Compound, Symmetry, experiment, Theory, Remark, E_f [eV/atom]
ordered CdGe₀.₅Si₀.₅O₃, "R3, No. 146", -, SevenNet-0 (machine-learned potential), -, -1.73
ZrTiN2, R-3m, -, PBEsol, -, -1.91
CeAsP, "P4/nmm, No. 129", -, PBE+D3, doubtful: it includes the strain energy of another functional's geometry, -1.05
lithium gold hydride (LiAu₂H₆), "P321, No. 150", -, revPBE, doubtful: it includes the strain energy of another functional's geometry, 0.21
ZrSSe, "R3m, No. 160", -, LDA, -, -1.36
lithium copper oxide (LiCuO₂), "C2/m, No. 12", -, PBE, doubtful: it includes the strain energy of another functional's geometry, -1.09
tin silicide (SnSi₁₁), "R3, No. 146", -, PBEsol, doubtful: it includes the strain energy of another functional's geometry, 0.06
TiSiC₂, "P4̄m2, No. 115", -, PBE, -, -0.07
ordered HfGe₀.₅Si₀.₅O₄, "P3m1, No. 156", -, PBE, doubtful: it includes the strain energy of another functional's geometry, -2.69
LuW6Sn6, P6/mmm, -, PBE, doubtful: it includes the strain energy of another functional's geometry, 0.21
Nb₃Mo₃PtAl intermetallic, "R3, No. 146", -, SCAN, doubtful: it includes the strain energy of another functional's geometry, -0.34
anatase-type zirconium oxide, "I4₁/amd, No. 141", ZrO2 (phase not stated): formation enthalpy = -258.2 kcal/mol (298 K), r2SCAN+rVV10, doubtful: it includes the strain energy of another functional's geometry, -3.79
CrMoN2, P-3m1, -, BLYP, -, -0.59
Ag3Cl2Br, I4/mmm, -, PET-OMAD-S (machine-learned potential), -, -0.40
spinel magnesium gallium oxide, "Fd3̄m, No. 227", -, PBEsol, -, -2.21
ordered SrZr₀.₅Ti₀.₅O₃, "Pmm2, No. 25", -, PBEsol, doubtful: it includes the strain energy of another functional's geometry, -3.26
HFeO₂, "Cmcm, No. 63", "formation enthalpy = -549.6 kJ/mol (powder, 298.15 K, acid-solution calorimetry)", r²SCAN, not the ground state; doubtful: it includes the strain energy of another functional's geometry, -1.31
LuPb2AsO6, P4/mmm, -, AM05, doubtful: it includes the strain energy of another functional's geometry, -1.64
Ge2SnS2Te, Imm2, -, PET-OMat-S (machine-learned potential), -, -0.20
copper zinc chromium oxide (CuZnCr₄O₈), "I4̄m2, No. 119", -, PBEsol, -, -1.78
Ge₃SO₆, "P2₁/m, No. 11", -, LDA, -, -1.39
ordered Mg₀.₅Cd₀.₅S₀.₅Se₀.₅, "R3m, No. 160", -, PET-MAD-S 1.6+D3(BJ) (machine-learned potential), -, -1.18
lead tin selenide (Pb₃Sn₂Se₅), "C2/m, No. 12", -, PET-MAD-S 1.6 (machine-learned potential), -, -0.58
Cd7S5Se2, R3m, -, PBE, doubtful: it includes the strain energy of another functional's geometry, -0.62
thallium gallium selenide, "I4/mcm, No. 140", -, PET-OMAD-S (machine-learned potential), -, -0.53
Fe₅Co₄Ni intermetallic, "R3̄m, No. 166", -, rSCAN, doubtful: it includes the strain energy of another functional's geometry, -0.15
ordered Mg₀.₂Cd₀.₂Hg₀.₆Se, "Imm2, No. 44", -, LDA, -, -0.48
lanthanum ruthenium aluminum oxide (La₂RuAlO₆), "P4/mmm, No. 123", -, LAK, doubtful: it includes the strain energy of another functional's geometry, -2.97
ordered Sc₀.₇₅Al₀.₂₅N, "Imm2, No. 44", -, LDA, -, -2.04
hafnium vanadium nitride (HfV₃N₄), "Cmmm, No. 65", -, vdW-DF-C09, -, -1.62
ordered NaZnAs₀.₂₅P₀.₇₅, "P4̄3m, No. 215", -, r²SCAN, -, -0.37
SnZrS2Se2, P2/m, -, PBE+D3(BJ), -, -0.89